rutile tin dioxide, +3.6% biaxial strain in the (001) plane, other dimensions held; PBEsol (remark: without LO-TO splitting); top zone-centre optical mode 650 cm-1; vs experimental value: unstrained SnO2 (rutile, P42/mnm): highest zone-centre phonon 779.5 cm⁻¹ (powder, 80 K, Raman spectroscopy)
Zr2TiS3Se3 (P3m1, No. 156); optB88-vdW (remark: doubtful: the gap is so narrow that the bands may be inverted); electron effective mass m* 0.81 mₑ
pyrite-type palladium diarsenide; WC; volume per atom 18.3 A^3/atom; vs experimental value: volume 17.87 Å³/atom (diffraction)
Al2CS (R3m), +2% uniaxial strain along [11-20]; GW (G0W0@PBEsol); calculated band gap Eg 1.54 eV
TiFe (Pm-3m); PBEsol; length of lattice vector a 2.912 angstrom; density 6.972 g/cm³; mean nearest-neighbor separation 2.522 angstrom; vs experimental value: a = 2.976 Å (diffraction), density 6.5 g/cm³ (CsCl type)
ordered PbS0.5Se0.5 (R3m, No. 160); PBE; volume per atom 38.8 A^3/atom
TiMoCoAl5 (P4/mmm); SevenNet-l3i5 (machine-learned potential) (remark: without LO-TO splitting); top zone-centre optical mode 373 cm-1
MoOS (Cmmm, No. 65), on the lattice of TiOS; PBE; mean nearest-neighbor separation 2.132 angstrom; avg. 1NN shell distance (Mo site) 2.011 angstrom
zirconium tetrachloride (ZrCl4) (P2/c, No. 13); GLLB-SC (remark: doubtful); electron effective mass m* 2.96 mₑ
Nb2Re2Se7Te (Pm), -3% biaxial strain in the (001) plane; PBE+D3(BJ); calculated band gap Eg 0.00 eV
Fe3C2 (I4/mmm, No. 139), +1.5% biaxial strain in the (001) plane; MACE-MPA-0 (machine-learned potential); volume per atom 9.2 A^3/atom
Co (Fm-3m); LDA; density 9.756 g/cm³; mean nearest-neighbor separation 2.421 angstrom; length of lattice vector a 3.423 angstrom; shortest Co–X distance (X any atom) 2.421 angstrom; vs experimental value: density 8.8 g/cm³ (fcc, 298 K), a = 3.544 Å (fcc, high-temperature phase)